* Cu3NbSe2Te2 (#35): PET-OMAD-S (machine-learned potential) shear modulus (Hill average) 21.94 GPa, Young's modulus (Hill average) 55.05 GPa, Poisson's ratio (Hill average) 0.255, longitudinal speed of sound in a polycrystal 3.297 km/s, transverse speed of sound in a polycrystal 1.891 km/s, elastic Debye temperature 218.1 K
* chalcopyrite copper aluminium diselenide (#122): PET-OMAD-S (machine-learned potential) shear modulus (Hill average) 26.61 GPa, Young's modulus (Hill average) 70.87 GPa, elastic constant C11 91.69 GPa, elastic constant C12 58.41 GPa, elastic constant C13 60.17 GPa, elastic constant C33 91.29 GPa
* AgAl5Ni4 (#123): PET-OMat-S (machine-learned potential) shear modulus (Hill average) 57.48 GPa, Young's modulus (Hill average) 151.6 GPa, elastic constant C11 188.0 GPa, elastic constant C12 116.7 GPa, elastic constant C13 120.1 GPa, elastic constant C33 167.9 GPa
* Ba2SrCaS4 (Cmmm): PBEsol shear modulus (Hill average) 29.85 GPa, Young's modulus (Hill average) 74.83 GPa, highest zone-centre vibration of the computed cell 262.4 cm⁻¹, energy of mixing from Sr3CaS4 and Ba3CaS4 in the Cmmm structure 36.44 meV/atom, Poisson's ratio (Hill average) 0.254, longitudinal speed of sound in a polycrystal 4.832 km/s
* Al8Fe3Ru (#71): PBEsol (remark: doubtful: it relaxed to a cell whose proportions differ from the given one's by over 8%) shear modulus (Hill average) 114.9 GPa, Young's modulus (Hill average) 278.7 GPa, highest zone-centre vibration of the computed cell 463.1 cm⁻¹, energy of mixing from RuAl2 and FeAl2 in the I4/mmm structure 12.54 meV/atom, Poisson's ratio (Hill average) 0.213, longitudinal speed of sound in a polycrystal 7.762 km/s
* CuLa2Sc (#99): PET-OMat-S (machine-learned potential) shear modulus (Hill average) 21.09 GPa, Young's modulus (Hill average) 53.39 GPa, elastic constant C11 70.05 GPa, elastic constant C12 23.38 GPa, elastic constant C13 28.05 GPa, elastic constant C33 46.95 GPa
* AgAu3Cs4 (#25): MACE-MPA-0 (machine-learned potential) shear modulus (Hill average) 6.04 GPa, Young's modulus (Hill average) 15.58 GPa, Poisson's ratio (Hill average) 0.290, longitudinal speed of sound in a polycrystal 1.869 km/s, transverse speed of sound in a polycrystal 1.016 km/s, elastic Debye temperature 95.84 K
* ZrAuIn (P63/mmc): PET-OMAD-S (machine-learned potential) shear modulus (Hill average) 28.37 GPa, Young's modulus (Hill average) 78.76 GPa, elastic constant C11 176.5 GPa, elastic constant C12 132.0 GPa, elastic constant C13 60.87 GPa, elastic constant C33 200.1 GPa
* MoSi2Ti3 (#123): PET-MAD-S 1.6 (machine-learned potential) shear modulus (Hill average) 52.29 GPa, Young's modulus (Hill average) 139.9 GPa, elastic constant C11 192.4 GPa, elastic constant C12 159.5 GPa, elastic constant C13 81.63 GPa, elastic constant C33 264.8 GPa
* Al2BNP2 (#8): PBEsol shear modulus (Hill average) 80.20 GPa, Young's modulus (Hill average) 200.7 GPa, Poisson's ratio (Hill average) 0.251, Vickers hardness (empirical estimate) 12.11 GPa, longitudinal speed of sound in a polycrystal 9.262 km/s, transverse speed of sound in a polycrystal 5.338 km/s
* BiBr5INa2Tl (#1): PET-OMat-S (machine-learned potential) shear modulus (Hill average) 4.70 GPa, Young's modulus (Hill average) 12.66 GPa, highest zone-centre vibration of the computed cell 147.4 cm⁻¹, energy of mixing from Na2TlBiI6 and Na2TlBiBr6 in the R3 structure 5.425 meV/atom, Poisson's ratio (Hill average) 0.347, longitudinal speed of sound in a polycrystal 2.130 km/s
* gallium antimonate (#13): PBEsol shear modulus (Hill average) 94.64 GPa, Young's modulus (Hill average) 244.3 GPa, Poisson's ratio (Hill average) 0.291, longitudinal speed of sound in a polycrystal 6.952 km/s, transverse speed of sound in a polycrystal 3.775 km/s
* MoN6Zr5 (#164): PET-OMAD-S (machine-learned potential) shear modulus (Hill average) 110.2 GPa, Young's modulus (Hill average) 289.1 GPa, elastic constant C11 383.4 GPa, elastic constant C12 183.3 GPa, elastic constant C13 200.0 GPa, elastic constant C33 365.4 GPa
* Ge6S2Se3Te (#12): PBEsol shear modulus (Hill average) 37.46 GPa, Young's modulus (Hill average) 89.06 GPa, Poisson's ratio (Hill average) 0.189, longitudinal speed of sound in a polycrystal 4.207 km/s, transverse speed of sound in a polycrystal 2.606 km/s, elastic Debye temperature 306.8 K
* MoSe4Sr (#88): PET-MAD-S 1.6+D3(BJ) (machine-learned potential) shear modulus (Hill average) 12.43 GPa, Young's modulus (Hill average) 33.46 GPa, elastic constant C11 55.82 GPa, elastic constant C12 28.17 GPa, elastic constant C13 27.13 GPa, elastic constant C33 48.80 GPa
* Cd5SnS4Se2 (P-3m1): SOGGA shear modulus (Hill average) 33.13 GPa, Young's modulus (Hill average) 87.11 GPa, elastic constant C11 121.3 GPa, elastic constant C12 55.34 GPa, elastic constant C13 59.76 GPa, elastic constant C33 112.3 GPa
* cubic strontium difluoride (#225), started as fluorite: PET-OMAD-S (machine-learned potential) shear modulus (Hill average) 35.47 GPa, Young's modulus (Hill average) 91.76 GPa, elastic constant C11 127.7 GPa, elastic constant C12 47.17 GPa, elastic constant C44 32.60 GPa, Poisson's ratio (Hill average) 0.293; vs measured: shear modulus = 35 GPa, Young's modulus = 89 GPa, C11 = 124 GPa (cubic, single crystal, 298 K), C12 = 44.6 GPa (at room temperature, on a single crystal), C44 = 31.28 GPa (fluorite, single crystal, 300 K, ultrasonic), Poisson's ratio = 0.287 (300 K, Hill average of single-crystal elastic constants)
* AlPt2Ta (#123): PET-OMat-S (machine-learned potential) shear modulus (Hill average) 78.81 GPa, Young's modulus (Hill average) 210.2 GPa, elastic constant C11 309.5 GPa, elastic constant C12 142.7 GPa, elastic constant C13 179.8 GPa, elastic constant C33 273.6 GPa
* ZnCdP4 (Pc): SevenNet-0 (machine-learned potential) shear modulus (Hill average) 14.11 GPa, Young's modulus (Hill average) 38.54 GPa, highest zone-centre vibration of the computed cell 363.6 cm⁻¹, energy of mixing from CdP2 and ZnP2 in the Pna21 structure 6.508 meV/atom, Poisson's ratio (Hill average) 0.365, longitudinal speed of sound in a polycrystal 4.188 km/s
* VPtAl (F-43m): PBEsol shear modulus (Hill average) 66.98 GPa, Young's modulus (Hill average) 177.7 GPa, elastic constant C11 237.6 GPa, elastic constant C12 137.8 GPa, elastic constant C44 81.56 GPa, Poisson's ratio (Hill average) 0.327
* BeSe5Zn4 (#82): PET-OMat-S+D3(BJ) (machine-learned potential) shear modulus (Hill average) 31.67 GPa, Young's modulus (Hill average) 81.84 GPa, elastic constant C11 100.2 GPa, elastic constant C12 43.76 GPa, elastic constant C13 52.25 GPa, elastic constant C33 92.98 GPa
* CdCu2GeS3Se (#8): LC-ωPBE shear modulus (Hill average) 32.12 GPa, Young's modulus (Hill average) 85.16 GPa, highest zone-centre vibration of the computed cell 424.2 cm⁻¹, Poisson's ratio (Hill average) 0.326, longitudinal speed of sound in a polycrystal 4.960 km/s, transverse speed of sound in a polycrystal 2.521 km/s
* ordered Zn0.8Cd0.2S0.6Se0.4 (#107): SevenNet-0 (machine-learned potential) shear modulus (Hill average) 19.48 GPa, Young's modulus (Hill average) 52.97 GPa, elastic constant C11 120.1 GPa, elastic constant C12 32.97 GPa, elastic constant C13 38.85 GPa, elastic constant C33 104.8 GPa
* BaMg2As2O8 (R-3): PET-OMat-S+D3(BJ) (machine-learned potential) shear modulus (Hill average) 45.10 GPa, Young's modulus (Hill average) 110.8 GPa, elastic constant C11 185.3 GPa, elastic constant C12 62.53 GPa, elastic constant C13 39.83 GPa, elastic constant C33 60.29 GPa
* Al2AuLaZn (#119): PET-MAD-S 1.6 (machine-learned potential) shear modulus (Hill average) 37.97 GPa, Young's modulus (Hill average) 99.44 GPa, elastic constant C11 140.2 GPa, elastic constant C12 38.29 GPa, elastic constant C13 74.71 GPa, elastic constant C33 131.6 GPa
* ordered Ga0.5Al0.5N (#160): PET-OMAD-S (machine-learned potential) shear modulus (Hill average) 106.7 GPa, Young's modulus (Hill average) 269.1 GPa, elastic constant C11 360.3 GPa, elastic constant C12 117.7 GPa, elastic constant C13 85.99 GPa, elastic constant C33 389.1 GPa
* CaPtRuSi2 (#119): MACE-MPA-0 (machine-learned potential) shear modulus (Hill average) 57.31 GPa, Young's modulus (Hill average) 148.7 GPa, elastic constant C11 202.1 GPa, elastic constant C12 84.33 GPa, elastic constant C13 86.53 GPa, elastic constant C33 184.5 GPa
* AgAlZr2 (#139): PET-MAD-S 1.6 (machine-learned potential) shear modulus (Hill average) 41.37 GPa, Young's modulus (Hill average) 109.5 GPa, elastic constant C11 143.3 GPa, elastic constant C12 66.23 GPa, elastic constant C13 92.94 GPa, elastic constant C33 148.7 GPa
* InGa2AlSb4 (P-42m): optB88-vdW shear modulus (Hill average) 23.40 GPa, Young's modulus (Hill average) 59.22 GPa, elastic constant C11 64.42 GPa, elastic constant C12 30.50 GPa, elastic constant C13 30.96 GPa, elastic constant C33 65.04 GPa
* Pb3Zn2Se5 (C2/m): PBEsol shear modulus (Hill average) 9.71 GPa, Young's modulus (Hill average) 24.81 GPa, Poisson's ratio (Hill average) 0.277, longitudinal speed of sound in a polycrystal 2.097 km/s, transverse speed of sound in a polycrystal 1.164 km/s, elastic Debye temperature 129.4 K
* CSi4Sn (#44): PET-OMat-S (machine-learned potential) shear modulus (Hill average) 49.13 GPa, Young's modulus (Hill average) 125.0 GPa, Poisson's ratio (Hill average) 0.273, Vickers hardness (empirical estimate) 7.419 GPa, longitudinal speed of sound in a polycrystal 6.626 km/s, transverse speed of sound in a polycrystal 3.705 km/s
* Ge4TeSeS4 (P1): PET-MAD-S 1.6 (machine-learned potential) (remark: doubtful: it relaxed to a cell whose proportions differ from the given one's by over 8%) shear modulus (Hill average) 5.86 GPa, Young's modulus (Hill average) 14.53 GPa, highest zone-centre vibration of the computed cell 416.1 cm⁻¹, Poisson's ratio (Hill average) 0.241, longitudinal speed of sound in a polycrystal 2.378 km/s, transverse speed of sound in a polycrystal 1.390 km/s